Q: What does HSE give for Sm6ReO12 (P21/c) (remark: 4f levels left out)?
A: The calculated minimum direct energy gap is 2.16 eV.

Task: estimate the r²SCAN result for K4PdAu5 (C2/m).
Answer: ΔHf -0.32 eV atom⁻¹

Task: estimate the Boltzmann equation in r2SCAN+U result for NiMn(BO3)2 (R-3) (temperature: 300) (remark: without scattering by spins).
Answer: average κ_lat (r2SCAN+U, 300 K) 23.9 W m-1 K-1, minimum over directions of the lattice thermal conductivity κl at 300 K from Boltzmann transport using r2SCAN with a Hubbard U correction 18.73 W m-1 K-1 and lattice thermal conductivity anisotropy κ_max/κ_min at 300 K (r2SCAN+U, BTE) 1.42

Task: estimate the r²SCAN result for K6Na6WO6 (R-3).
Answer: magnetization M 0.00 μB/atom

Q: What does r²SCAN give for silver aluminum selenide (P212121)?
A: The volume per atom is 24.8 Å³ per atom.
Measurements on AgAlSe2 (I-42d) find a volume of 23.83 Å³/atom (diffraction).

Task: estimate the AMSET without the carriers' screening of phonons (r2SCAN's bands fitted to HSE06's, with spin-orbit coupling) result for Tl3GeTe3 (R-3) (temperature: 600, bands: hse06, carriers: holes, doping: 19).
Answer: relative contribution of polar optical phonons to hole scattering in the pure crystal at 600 K 82 %, 1/τ_POP (holes, pure crystal, 600 K) 269.2 per ps, electrical conductivity σ computed with AMSET for 10¹⁹ cm⁻³ hole doping at 600 K 6 S/cm and AMSET thermopower at 600 K for 10¹⁹ cm⁻³ hole doping 493 μV/K

Q: What does Meep, on r2SCAN with the gap of HSE06 give for Cu2VTe2 (R-3m)?
A: The WGP ER (λ = 193 nm) is 31.0 dB and the wire grid polarizer transmission (193 nm) is 25 %.

Task: estimate the PBEsol+U result for Mn7Ti2O18 (C2/m) (remark: without LO-TO splitting).
Answer: highest Γ-point phonon frequency 785 cm^-1

Q: What does r2SCAN, from the optical spectrum give for Y4TaN5 (C2/m)?
A: The Drude plasma frequency is 4.45 eV.

Task: estimate the r2SCANh result for magnesium telluride (Fm-3m).
Answer: magnetization M 0.00 μB/atom

Q: What does r2SCAN+rVV10 give for an AgGe2SbTe4(12-38) slab (R3m)?
A: The surface energy γ is 0.46 J m-2.

Task: estimate the r²SCAN result for Fe4AlGe (C2/m).
Answer: magnetization M 1.67 μB/atom

Task: estimate the HSE result for cubic barium stannate (Pm-3m).
Answer: magnetization M 0.00 μB/atom

Q: What does HSE give for Ba4Y3AgAl4O15 (P63mc)?
A: The calculated electronic band gap is 4.71 eV.

Q: What does AMSET (r2SCAN's bands fitted to HSE06's, with spin-orbit coupling) give for Li3ScTi4Co2Ni3Ge5 (C2) (temperature: 600, bands: hse06, carriers: holes, doping: 21)?
A: The AMSET-calculated thermoelectric power for 10²¹ holes/cm³ at 600 K is 192 μV/K, the p-type PF_max (AMSET, 600 K) is 119.0 μW/(cm K²), the peak thermoelectric power factor (PF) for holes along the most favorable axis calculated with AMSET at 600 K is 138.7 μW/(cm K²), the p-type power factor anisotropy at 600 K (AMSET, best-axis peak over worst-axis value at the same doping) is 1.3 and the dimensionless figure of merit at 600 K, optimized over hole concentration, for an assumed phonon thermal conductivity is 2.45.

Task: estimate the r²SCAN result for Be7SiN6 (P-4m2).
Answer: ΔHf -1.19 eV atom⁻¹